formula & symmetry & system & lab value & functional & remark & result \\
\hline
PtCuSn2 & P-3m1 & - & - & PBE & - & V/N 20 A^3/atom \\
HgZnS2 & P6_3mc & - & - & GLLB-SC & - & orientationally averaged effective hole mass (harmonic average) 0.323 m0 \\
wurtzite aluminum monophosphide & - & (0001) biaxial strain, ε = +2% & unstrained AlP (zincblende, F-43m): smallest direct gap 3.62 eV (300 K, excitonic gap, photoluminescence) & GW (G0W0 from PBE) & - & calculated minimum vertical band gap 2.821 eV \\
CrRe2O9 & P4/mmm & - & - & PBEsol & - & density of states N(E) averaged over approximately E_F ± 0.4 eV 0.238 states/eV per atom \\
Lu2CdS4 & Fd-3m & +1.6% (001) biaxial strain, out-of-plane dimension fixed & - & MACE-MPA-0 (machine-learned potential) & - & strain energy per atom 5.465 meV per atom; average in-plane stress (tensile positive) 2.151 GPa \\
Pb4GeSn3 & P2 & uniaxially strained by -1% along [001] & - & PET-OMat-S (machine-learned potential) & - & V/N 38 A^3/atom \\
Pb6S5Se & C2/m & - & - & PBE & doubtful & electron effective mass 0.15 m0 \\
CaLa2TiO6 & P2_1/c & - & - & MACE-MPA-0 (machine-learned potential) & - & formation enthalpy -3.5 eV/atom \\
In2PBr & Pmn2_1 & uniaxial [100] strain of +3%, laterally clamped & - & PBE+D3(BJ) & - & average nearest-neighbor distance 2.675 Å; minimum first-shell distance around Br 2.778 Å; first-shell Br bond distance (max.) 2.778 Å \\
dirhodium trioxide & R-3c & (0001) biaxial strain, ε = +0.8% & - & PBE & without LO-TO splitting & top zone-centre optical mode 581 cm⁻¹ \\
BST 50/50 & P4mm & uniaxially strained by +2.4% along [100] & - & rigid-ion Morse (force field) & doubtful & strain energy per atom 3.028 meV per atom; uniaxial stress σ (positive in tension) 3.172 GPa \\
tetragonal tungsten silicide & - & - & - & PBE & - & density of states N(E) averaged over approximately E_F ± 0.2 eV 0.085 states/eV per atom \\
chromium thiobromide & Pmmn & - & ordered moment 3.09 μB (orthorhombic FeOCl-type, for Cr, 1.8 K, neutron powder diffraction) & LDA (VWN) & - & largest single-site spin moment (m_max) 2.809 Bohr magnetons \\
Au & I4/mmm & - & - & LDA & - & single-crystal elastic constant C44 45.61 GPa \\
Fe2CoMn & P4/mmm & - & - & PBEsol & - & ⟨v_F⟩ 2.081 10⁵ m/s; largest single-site spin moment (m_max) 2.372 Bohr magnetons \\
TiHfCN & P4/mmm & +2% biaxial strain in the (001) plane, other dimensions held & - & PET-OMat-S (machine-learned potential) & without LO-TO splitting & top zone-centre optical mode 567 cm⁻¹ \\